La2Rh3Sn5 (Ibam): theory against experiment

Volume. Calculations give 23.14 Å³/atom with GGA-PBE, 22.47 Å³/atom with r2SCAN+rVV10 and 22.76 Å³/atom with r2SCAN meta-GGA. Measurements give 22.12 Å³/atom (diffraction).